DFT results

In experiments on Bi2GeO5 (orthorhombic, Cmc21), the optical gap is 3.35 eV (powder, nanostructure, from absorption edge near 370 nm, nanosheet microflowers, UV-vis diffuse reflectance). According to DFT-HSE06, Bi2GeO5 (space group Cmc2_1) (-3.6% uniaxial strain along [010], other dimensions held) has a calculated direct gap Eg,dir of 3.975 eV.
According to DFT-HSE06, CaGeTe2 (space group P4/mmm) (remark: doubtful) has a calculated direct gap Eg,dir of 1.046 eV.
According to DFT-HSE06, CuGa2SbS2 (space group I-4m2) (on the lattice of CuGa2AsS2) has a calculated direct gap Eg,dir of 0.530 eV.
According to evGW0@r2SCAN, GeSeTe (space group I2_12_12_1) has a calculated direct gap Eg,dir of 2.154 eV.
According to r2SCAN+rVV10, CSe (space group Pnma) has a calculated direct gap Eg,dir of 2.664 eV.
According to DFT-PBEsol, Cd2Pb3SnS6 (space group P3m1) has a calculated direct gap Eg,dir of 0.356 eV.
At the optB88-vdW level, ordered Ga0.875Al0.125Se (space group P3m1) shows a calculated direct gap Eg,dir of 0.969 eV.
According to DFT-PBEsol, WGeO4 (space group Pnna) (+1% biaxial strain in the (001) plane) has a calculated direct gap Eg,dir of 1.347 eV.
At the B3LYP level, Fr2AsOF5 (space group I4mm) (at 1.5 GPa) shows a calculated direct gap Eg,dir of 5.487 eV.
At the DFT-HSE06 level, TeSe3O (space group P1) shows a calculated direct gap Eg,dir of 1.975 eV.
At the GW (G0W0 from r2SCAN) level, Pb2Cd4Se3Te3 (space group Cm) (at 4.5 GPa) shows a calculated direct gap Eg,dir of 1.631 eV.
In the lab, GeS (Pnma) shows a smallest direct gap of 1.7 eV (single crystal, 20 K, photoreflectance). At the PBE0-1/3 level, orthorhombic GeS (space group Pnma) shows a calculated direct gap Eg,dir of 3.003 eV and a median energy of optical transitions of 6.323 eV.
At the DFT-HSE06 level, In2Al4P5Sb (space group P3m1) shows a calculated direct gap Eg,dir of 1.337 eV.
At the DD-r2SCANH level, CH8N4O4S (space group P-1) (at 2 GPa) shows a calculated direct gap Eg,dir of 9.349 eV.
At the DFT-r2SCAN level, Sn2Ge2SeTe3 (space group Cm) (+4.5% shear strain between [010] and [001]) shows a calculated direct gap Eg,dir of 0.611 eV.
At the DFT-PBEsol level, CuC2N3 (space group Pnma) (-2% biaxial strain in the (001) plane) shows a calculated direct gap Eg,dir of 2.567 eV.
At the DFT-HSE06 level, Pb2Hf2ZrO8 (space group C2/m) (at 20 GPa) shows a calculated direct gap Eg,dir of 4.216 eV and a median energy of optical transitions of 8.862 eV.
According to GW (G0W0 from HSE06), Ba4Zn2PNAs2 (space group Pm) has a calculated direct gap Eg,dir of 1.340 eV.
According to PBEsol0, Be4Zn2Se5Te (space group P3m1) (+1% biaxial strain in the (0001) plane) has a calculated direct gap Eg,dir of 3.473 eV.
At the DFT-HSE06 level, Ba2InGaO5 (space group Cm) shows a calculated direct gap Eg,dir of 3.742 eV.
According to EV93, CaK2I4 (space group C2/m) has a calculated direct gap Eg,dir of 4.032 eV.
At the AK13 level, C4H8N2O2Se (space group P-1) (-1% biaxial strain in the (010) plane) shows a calculated direct gap Eg,dir of 2.907 eV.
At the DD-PBE0 level, 3R-CuAlO2 shows a calculated direct gap Eg,dir of 4.076 eV.
At the DFT-HSE06 level, Sr4N2FI (space group R-3m) shows a calculated direct gap Eg,dir of 2.701 eV.
According to PBEsol+D3(BJ), Rb3SbF6 (space group R3) (-2% biaxial strain in the (0001) plane) has a calculated direct gap Eg,dir of 4.371 eV.
According to EV93, InAlCl6 (space group C2) (+0.5% uniaxial strain along [100]) has a calculated direct gap Eg,dir of 4.472 eV.
At the DFT-HSE06 level, LiSn2Cl5 (space group P1) (+3% biaxial strain in the (001) plane) shows a calculated direct gap Eg,dir of 3.290 eV.
At the DFT-HSE06 level, KLiNb2O6 (space group Amm2) shows a calculated direct gap Eg,dir of 4.301 eV.
At the HSE06+D3 level, C2HCl5 (space group P2_1/c) shows a calculated direct gap Eg,dir of 6.508 eV.
At the evGW0@r2SCAN level, Cs4NaLiB2P4 (space group Cm) shows a calculated direct gap Eg,dir of 3.430 eV and a median energy of optical transitions of 6.155 eV.
At the DFT-HSE06 level, Sn9Ge3Si8 (space group C2) (+2% uniaxial strain along [001]) shows a calculated direct gap Eg,dir of 0.369 eV.
At the RS-DDH level, C10H16O5 (space group P1) shows a calculated direct gap Eg,dir of 9.348 eV.